Simulation summary

DFT (PBEsol) predicts that Ge2STe [Pm, monoclinic] has a V/N of 24.0 Å^3/atom. LAK predicts that Lu3AlO6 [Pm, monoclinic] (remark: doubtful: it includes the strain energy of another functional's geometry) has a formation energy per atom of -3.38 eV/atom. DFT (PBEsol) predicts that IrTe2 [C2/m, monoclinic] (+1% biaxial strain in the (001) plane) has a D(E) averaged from about 0.2 eV below to about 0.2 eV above E_F of 0.194 states/eV per atom, a strain energy per atom of 2.872 meV per atom and an avg. in-plane stress (+ = tension) of 1.958 GPa. rVV10 gives WMoSe4 [P-3m1] a C33 of 55.60 GPa, a C44 of 14.14 GPa and a Poisson's ratio (Voigt–Reuss–Hill average) of 0.236. SCAN gives GeSi4C7 [P-6, hexagonal] a calculated E_g (direct) of 0.467 eV. HSE06@PBE predicts that β-MgCl2 [P-3m1] (+1.5% biaxial strain in the (0001) plane, other dimensions held) has a calculated bandgap energy of 6.74 eV. Measurements on unstrained MgCl2 (R-3m) find a band gap of 7.5 eV (estimated from Cl K X-ray emission and absorption spectra). DFT (LDA) predicts that ScSbSe2Te [R3m, rhombohedral] has a hole conductivity effective mass (directional harmonic mean) of 0.696 m_0, an isotropic shear modulus μ (Hill approximation) of 23.45 GPa, a polycrystalline Young's modulus (Hill) of 58.73 GPa, a C11 of 89.09 GPa and a C12 of 29.64 GPa. DFT (r2SCAN) predicts that Ta3W2C5 [R-3m, rhombohedral] (+3% biaxial strain in the (0001) plane, other dimensions held) has a mean nearest-neighbour distance of 2.245 Å, a min. Ta–1NN distance of 2.264 Å and a largest Ta–ligand distance in the first coordination shell of 2.276 Å. DFT (PBE) predicts that Ga2PAs [Cm, monoclinic] has a formation energy per atom of -0.37 eV/atom. MACE-MPA-0 (machine-learned potential) gives Cu2PtNi [R3m] (remark: without LO-TO splitting) a highest phonon wavenumber at q = 0 (without LO–TO splitting) of 251 cm-1. rev-vdW-DF2 predicts that ZnSnO2 [P4mm] (at 6 GPa) has a calculated bandgap energy of 0.70 eV. DFT (PBE) gives a sheet of Cu2Sb2Se5 (-1% biaxial strain in its plane) a mean nearest-neighbour distance of 2.682 Å, a distance between the outermost atomic planes of 12.73 Å, a min. Cu–1NN distance of 2.603 Å and a largest Cu–ligand distance in the first coordination shell of 2.647 Å. CHGNet 0.3.0 (machine-learned potential) predicts that GeSiO4 [P-421m, tetragonal] has a V/N of 8.9 Å^3/atom. DFT (LDA) predicts that Ba2BiTaO6 [I4/m] (on the lattice of Sr2BiTaO6) has an average electron effective mass of 0.54 m_0. MACE-MPA-0 (machine-learned potential) gives K2Zn3N2Te [P6/mmm, hexagonal] a formation energy per atom of -0.20 eV/atom. PBE+U gives Mn2SeO5 [C2/m, monoclinic] a lattice constant a of 10.17 Å, a lattice parameter b of 6.758 Å, a c-axis length of 8.221 Å and a β angle of the conventional unit cell of 119.7 °. PET-OMat-S+D3(BJ) (machine-learned potential) gives InBAl2P4 [Pm] a V/N of 18.8 Å^3/atom. DFT (PBE) predicts that Ta3NbO10 [Pm] has an average electron effective mass of 0.60 m_0. SevenNet-l3i5 (machine-learned potential) predicts that NbVW2 [Cm, monoclinic] has a V/N of 15.9 Å^3/atom. RPBE predicts that Cd2Hg2SeTe3 [Cm] (+1.12% shear strain between [100] and [010]) has a strain energy per atom of 0.133 meV per atom and a shear stress σ_s of 0.109 GPa. DFT (r2SCAN) gives Ba2ScNbO6 [P4/mmm, tetragonal] (+0.5% uniaxial strain along [110]) a mean transverse normal strain of -0.122 %. DFT (r2SCAN) predicts that TlF [F-43m, cubic] has a V/N of 27.3 Å^3/atom. Experiment gives TlF (Pma2) a volume of 21.63 Å³/atom (diffraction). DFT (PBE) gives B1 CaS (+1.5% biaxial strain in the (001) plane, other dimensions held) a calculated bandgap energy of 2.42 eV. Measurements on unstrained CaS (Fm-3m) find a band gap of 4.43 eV (roughly, an indirect gap between Γ and X, at an unstated temperature). MACE-MPA-0 (machine-learned potential) gives InGa2AlO6 [R3, rhombohedral] (+1.5% uniaxial strain along [0001]) a V/N of 10.4 Å^3/atom. DFT (PBE) predicts that Ta2S5 [Cmmm, orthorhombic] has a mass per unit volume of 5.008 g/cm³, a mean nearest-neighbour distance of 2.393 Å, a lattice constant a of 4.908 Å, a lattice parameter b of 14.81 Å, a c-axis length of 4.763 Å and a mean first-shell distance at the S site of 2.429 Å. revPBE gives Co2GeSi [Pmn21, orthorhombic] (remark: doubtful: it includes the strain energy of another functional's geometry) a formation energy per atom of -0.29 eV/atom. DFT (PBE) gives HfZrSi4N6 [P3m1] a D(E) averaged from about 0.4 eV below to about 0.4 eV above E_F of 0.103 states/eV per atom. DFT (LDA) predicts that NbTaSi2 [P4/mmm, tetragonal] (on the lattice of HfTaSi2) has a D(E) averaged from about 0.2 eV below to about 0.2 eV above E_F of 0.656 states/eV per atom and a Fermi velocity averaged over the Fermi surface of 5.330 10⁵ m/s. DFT (PBEsol) predicts that orthorhombic FeSe2 has an average electron effective mass of 1.26 m_0. SevenNet-l3i5 (machine-learned potential) gives GeSi5C6 [P3m1, trigonal] (-1.5% biaxial strain in the (0001) plane) a frequency of the lowest Γ-point optical mode (negative values denote imaginary frequencies) of 103.2 cm-1. DFT (PBEsol) predicts that Sn2GeSiO8 [P2/m] has a V/N of 10.4 Å^3/atom. DFT (PBEsol) gives InAlN2 [P3m1] (+1% biaxial strain in the (0001) plane) a V/N of 13.1 Å^3/atom.